With hybrid DFT (HSE06), we obtain for Cd<sub>Ag</sub> in Rb<sub>3</sub>KAg<sub>2</sub>P<sub>2</sub> (Pm) (on 1 of 8 sublattice sites) a calculated largest eigenvalue gap in the neighborhood of the Fermi level of 1.502 eV and a calculated electronic gap between occupied and empty levels of 0.000 eV.

With HISS, we obtain for WMoSSe<sub>3</sub> (P-6m2) a calculated largest eigenvalue gap in the neighborhood of the Fermi level of 1.054 eV and a calculated electronic gap between occupied and empty levels of 1.054 eV.

Calculations on Mg<sub>Be</sub> in CsBeCuS<sub>2</sub> (Cmme) (on 1 of 8 sublattice sites) with hybrid DFT (HSE06) yield a calculated largest eigenvalue gap in the neighborhood of the Fermi level of 2.909 eV and a calculated electronic gap between occupied and empty levels of 2.909 eV.

With HSE12, we obtain for ordered Sn<sub>0.5</sub>Ge<sub>0.5</sub>Se (Cm) a calculated largest eigenvalue gap in the neighborhood of the Fermi level of 0.508 eV and a calculated electronic gap between occupied and empty levels of 0.508 eV.

Calculations on La<sub>Ba</sub> in langasite-type Ba<sub>3</sub>Ga<sub>3</sub>Si<sub>2</sub>NbO<sub>14</sub> (on 1 of 6 sublattice sites) with DFT-PBEsol yield a calculated largest eigenvalue gap in the neighborhood of the Fermi level of 3.602 eV and a calculated electronic gap between occupied and empty levels of 0.000 eV.

With hybrid DFT (HSE06), we obtain for Bi<sub>2</sub>FeAlO<sub>6</sub> (R-3) (remark: not the ground state) a calculated largest eigenvalue gap in the neighborhood of the Fermi level of 2.781 eV, a calculated electronic gap between occupied and empty levels of 2.781 eV and a largest on-site spin moment of 4.187 μB.

Calculations on V<sub>Ir</sub><sup>0</sup> in KIrS<sub>2</sub> (R-3m) (simulation box of 28 atoms) with hybrid DFT (HSE06) yield a calculated largest eigenvalue gap in the neighborhood of the Fermi level of 1.347 eV, a calculated electronic gap between occupied and empty levels of 0.280 eV, a total magnetic moment per cell of 3 μB and a largest on-site spin moment of 0.226 μB.

With DFT-PBEsol, we obtain for O<sub>Se</sub> in chalcopyrite silver aluminium selenide (on 1 of 16 sublattice sites) a calculated largest eigenvalue gap in the neighborhood of the Fermi level of 1.136 eV and a calculated electronic gap between occupied and empty levels of 1.136 eV. In experiments on undoped AgAlSe2 (I-42d), the band gap is 2.7 eV (powder, diffuse reflectance).